[HSE12s] ZnSnAsSb (I2_12_12_1): theoretical electronic band gap = 0.32 eV
[DFT-PBEsol] CdAg2TiS4 (I-4): theoretical electronic band gap = 0.95 eV
[PET-OMat-S (machine-learned potential)] B4NP2As (R3m): volume per atom = 10.9 Å³/atom
[r2SCANh] MgZn6Se7 (R3m): theoretical minimum direct band gap = 2.551 eV
[vdW-DF3-opt1] Sc2PBi (P6_3/mmc), under 1 GPa: DOS near EF (about ±0.2 eV) = 0.621 states/eV per atom
[DFT (LDA)] TiMnSb (P4/nmm) (remark: doubtful: it includes the strain energy of another functional's geometry): formation energy per atom = -0.36 eV/atom
[DFT-r2SCAN] trilead tetraoxide (Pbam), [010] axis strained uniaxially by +3%: volume per atom = 17.4 Å³/atom; vs experimental value: unstrained Pb3O4 (P42/mbc): volume 18.20 Å³/atom (293 K, diffraction)
[DFT-PBEsol] Ag3Tl3Te5Se (Cm): volume per atom = 26.4 Å³/atom